Calculated properties

With GGA-PBEsol, we obtain for hexagonal La2O2S (+2.4% (10-10) biaxial strain, out-of-plane dimension fixed) a lowest optical-branch frequency at the BZ center (negative for an imaginary mode) of 95.96 cm^-1, a mean electronic dielectric constant ε∞ of 5.310 and a zero-frequency electronic refractive index (directional average) of 2.304. In experiments on unstrained La2O2S (P-3m1), the electronic permittivity is 4.67. In experiments on unstrained La2O2S (hexagonal, P-3m1), the refractive index is 2.2 (single crystal).
With GGA-PBEsol, we obtain for NaLiTa2S6 (Cmmm) a volume of 19.7 Å³ per atom.
With GGA-PBEsol, we obtain for FeCoTe2 (Imm2) a lattice parameter a of 3.932 Å, a b of 10.21 Å, a unit cell dimension c of 6.816 Å, a ρ_calc of 8.981 g/cc and a mean nearest-neighbour distance of 2.527 Å.
Calculations on rock-salt ScS (Fm-3m) (+1.5% biaxial strain in the (110) plane) with PET-OMAD-S (machine-learned potential) yield a lowest optical-branch frequency at the BZ center (negative for an imaginary mode) of 303.9 cm^-1.
Calculations on InGa2As2Bi (P3m1) with PET-OMAD-S (machine-learned potential) yield a polycrystalline shear modulus in the Voigt-Reuss-Hill approximation of 23.72 GPa, a Hill Young's modulus EH of 61.46 GPa, a c11 of 84.61 GPa, a c12 of 34.20 GPa, a c13 of 29.42 GPa and a c33 of 96.12 GPa.
With GGA-PBEsol, we obtain for Ge2SiN4 (Imma) (+1.8% shear strain between [001] and [100]) a theoretical smallest direct gap of 2.299 eV.
Calculations on defect chalcopyrite HgGa2S4 (I-4) with GGA-PBEsol yield a volume of 22.5 Å³ per atom. In the lab, it shows a volume of 22.21 Å³/atom (diffraction).
Calculations on MgIn3 (I4/mmm) with PBE+D3(BJ) yield a ΔEf of -0.05 eV per atom.
With GGA-PBEsol, we obtain for Be2RuPt (P4/mmm) (at 8 GPa) a lattice parameter a of 2.744 Å, a unit cell dimension c of 5.559 Å, a ρ_calc of 12.46 g/cc, a mean nearest-neighbour distance of 2.373 Å, a shortest Ru–neighbor distance in the first coordination shell of 2.359 Å and a longest Ru bond length in the first coordination shell of 2.359 Å.
With LDA, we obtain for K2Sn2Si2O7 (P-3m1) a theoretical band gap Eg of 2.69 eV.
Calculations on SiO2 (P213) with SCAN yield a theoretical smallest direct gap of 6.350 eV. Measurements on SiO2 (P42/mnm) find an optical gap of 8.75 eV (single crystal, 290 K, optical absorption threshold).
Calculations on Ga3P2As (P3m1) with GGA-PBEsol yield a Debye temperature derived from elastic moduli of 394.9 K.